Simulation summary

| compound | space group | experiment | functional | V/N [Å3/atom] |
|---|---|---|---|---|
| hexagonal tungsten disilicide | P6222, no. 180 | WSi2 (I4/mmm): volume 13.48 Å³/atom (diffraction) | DFT (PBE) | 13.6 |
| Sc2AlN3 | Immm, no. 71 | - | DFT (PBE) | 10.5 |
| Pt4Pd2Si3 | Amm2, no. 38 | - | PET-OMat-S (machine-learned potential) | 14.7 |
| GeSi2N4 | P21/m | - | SevenNet-0 (machine-learned potential) | 11.3 |